With OFR2, we obtain for a neutral Hf-site vacancy (site 1 of 2) in Hf₂Zr₂NbS₁₀ (space group P3m1) (simulation box of 45 atoms) (remark: doubtful: the cells may differ in a second way, such as a distortion that only some of them made, so their differences needn't come from the stated change) an electronic DOS in a window of about ±0.4 eV centered on the Fermi energy of 0.172 states/eV per atom.

Calculations on a neutral K-site vacancy in ordered Cs₁.₅K₀.₅S (space group P-4m2) (simulation box of 24 atoms) with PBEsol yield a total magnetic moment per cell of 0.969 Bohr magnetons and a largest atomic spin magnetic moment of 0.149 Bohr magnetons.

Calculations on Bi substituting for S (next to 1 Li) in Li₂ThTl₂S₄ (space group C2/m) (1-in-16 replacement) with r²SCAN+rVV10 yield a total magnetic moment per cell of 1 Bohr magnetons and a largest atomic spin magnetic moment of 0.362 Bohr magnetons.

With PBEsol, we obtain for LuPO₄ (space group P4/nbm) an enthalpy of formation of -2.96 eV/atom. Measurements on LuPO4 (I41/amd) find a formation enthalpy of -1956 kJ/mol (powder, 298.15 K, oxide-melt solution calorimetry).

Calculations on the Sc₂NiAs (0 1 0) surface (space group Amm2) (thickness t = 9.1 Å) with HSE06 yield an electronic DOS in a window of about ±0.2 eV centered on the Fermi energy of 0.405 states/eV per atom.

Calculations on Ti₃RhIr₈ (space group P2/m) with r2SCAN yield a bulk modulus B of 312 GPa.

With r2SCAN, we obtain for Y₂NiAl (space group P4/mmm) an electronic DOS in a window of about ±0.4 eV centered on the Fermi energy of 0.591 states/eV per atom.

Calculations on Ca2OsInO6 (space group P21/c) with MS-B86bl (remark: not the ground state) yield a largest atomic spin magnetic moment of 2.079 Bohr magnetons.

With PBEsol, we obtain for the Ru₃Pt₅ (1 1 0) surface (space group P4/mmm) (thickness t = 9.6 Å) (remark: doubtful) an electronic DOS in a window of about ±0.2 eV centered on the Fermi energy of 1.378 states/eV per atom.

With rVV10, we obtain for a neutral Sn-site vacancy (next to 3 S) in ordered SnS₀.₅Se₀.₅ (space group R3m) (28-atom supercell, referenced to the pure elements) a ΔEf of 1.02 eV.

Calculations on the (010) surface of Ta5Mo (space group Cmmm) (20.8 Å film) with PBEsol yield a surface energy γ of 2.72 J/m².

Calculations on the ordered SrSe₀.₈Te₀.₂ (0 0 1) surface (space group I4/m) (thickness t = 6.3 Å) with r²SCAN+D3(BJ) yield a VBM depth below vacuum of 4.80 eV.